Computed values

crystal  symmetry  method  remark  result  experiment
Heusler ScPd$_2$Ga  -  PET-OMAD-S (machine-learned potential)  -  cell volume per atom 15.6 Å^3/atom  volume 15.97 Å³/atom (diffraction)
ordered SnSb$_{0.5}$As$_{0.5}$  P4/mmm, no. 123  DFT (PBEsol)  doubtful  DOS near E$_F$ (about ±0.4 eV) 0.417 states/eV per atom; G$_{Hill}$ 29.35 GPa; Young's modulus E in the Hill approximation 76.60 GPa; VRH Poisson's ratio 0.305; polycrystalline longitudinal sound velocity 3.875 km/s; polycrystalline transverse sound velocity 2.053 km/s  -